Calculated properties

Task: estimate the rSCAN result for Mg2STe [P3m1, #156] (+2.25% biaxial strain in the (0001) plane).
Answer: computed band gap 2.19 eV

Task: estimate the HSE06+D3(BJ) result for BiSAt [P21/m, #11] (+4.5% uniaxial strain along [100], other dimensions held).
Answer: computed band gap 1.89 eV

Task: estimate the DFT-HSE06 result for Au2In2SnSb [P-4m2].
Answer: computed band gap 0.00 eV

Q: What does DD-RSH-CAM give for AlB2N3 [P63mc, #186] (-1.5% biaxial strain in the (0001) plane, other dimensions held)?
A: The computed band gap is 5.87 eV.

Q: What does SCAN give for MoFe3Si2 [P4/mmm, #123] (+1.6% uniaxial strain along [001], other dimensions held)?
A: The computed band gap is 0.00 eV.

Q: What does DFT-HSE06 give for SnPtS2Te2 [P3m1, #156]?
A: The computed band gap is 0.00 eV.

Task: estimate the DFT-HSE06 result for Mg2Cd3O5 [I4/mmm, #139].
Answer: computed band gap 1.54 eV

Task: estimate the DFT-PBEsol result for TlHfS2Cl [P21/m, #11].
Answer: computed band gap 1.16 eV

Task: estimate the r²SCAN+D3(BJ) result for MgGeO3 (magnesium metagermanate) [P21/m, #11].
Answer: computed band gap 3.84 eV
As measured, MgGeO3 (Pbca) has an optical gap of 5.68 eV (polycrystal, 295 K, diffuse reflectance).

Q: What does rSCAN give for B3AlPSb3 [R3m]?
A: The computed band gap is 0.00 eV.

Task: estimate the GW (G0W0@HSE06) result for CdMg3Te4 [Pmm2].
Answer: computed band gap 3.31 eV
Measurements on CdMg3Te4 (alloy, F-43m) find a band gap of 2.8 eV (film).

Task: estimate the r²SCAN+rVV10 result for RuGe2 [C2/m, #12].
Answer: computed band gap 0.00 eV

Q: What does r²SCAN+D3(BJ) give for Hf5InN4 [Pm, #6]?
A: The computed band gap is 0.00 eV.

Task: estimate the PBEsol+D3(BJ) result for Al2BP2As [P3m1] (-1.5% biaxial strain in the (10-10) plane, other dimensions held).
Answer: computed band gap 0.89 eV

Task: estimate the LDA+U result for NaBTiO4 [I-4, #82].
Answer: computed band gap 4.55 eV

Q: What does HSEsol give for Li3HF2 [C2/c, #15]?
A: The computed band gap is 7.59 eV.

Task: estimate the DD-RSH-CAM result for Sr2BiNbO6 [C2/m].
Answer: computed band gap 3.64 eV

Task: estimate the DFT-HSE06 result for In2Te [Cmcm, #63] (+1% biaxial strain in the (100) plane).
Answer: computed band gap 0.00 eV

Task: estimate the DFT-HSE06 result for Sr2SiO4 (strontium orthosilicate) [I4/mmm, #139] (on the lattice of Ca2SiO4).
Answer: computed band gap 5.70 eV

Q: What does DFT-HSE06 give for Sc2PbSnO6 [R-3, #148]?
A: The computed band gap is 4.46 eV.

Q: What does HSEsol give for AgBiW2O8 (silver bismuth tungstate) [P-1, #2]?
A: The computed band gap is 2.80 eV.

Q: What does optB88-vdW give for Ir2NiAu2 [R-3m, #166] (on the lattice of Ir2Cu2Ni)?
A: The computed band gap is 0.00 eV.

Q: What does DFT-HSE06 give for ScW2B4 [Immm]?
A: The computed band gap is 0.00 eV.

Q: What does DFT-HSE06 give for TaNbRh2Pt2Zn2 [C222]?
A: The computed band gap is 0.00 eV.

Task: estimate the HISS result for Sr2Sc [I4/mmm].
Answer: computed band gap 0.00 eV

Task: estimate the DFT-HSE06 result for HfSnO4 [Cmmm].
Answer: computed band gap 4.12 eV

Q: What does DFT-r2SCAN give for Cu8Al [I4/mmm, #139]?
A: The computed band gap is 0.00 eV.

Task: estimate the DFT-HSE06 result for Ba2SnPbO6 [C2/m, #12] (-2% uniaxial strain along [100]).
Answer: computed band gap 1.51 eV

Task: estimate the DFT-HSE06 result for K4GaBr5 [I4, #79].
Answer: computed band gap 4.32 eV

Q: What does r²SCAN-L give for ScSb3Se4S2 [Pm, #6]?
A: The computed band gap is 0.82 eV.

Q: What does DFT-HSE06 give for V4Co4SiGe3 [P-43m, #215] (at 8 GPa)?
A: The computed band gap is 1.58 eV.

Q: What does DFT-HSE06 give for wurtzite GaP [P63mc] (+1% biaxial strain in the (11-20) plane)?
A: The computed band gap is 2.11 eV.
In the lab, GaP (P63mc) shows a band gap of 2.19 eV (nanostructure, film, 10 K, photoluminescence excitation).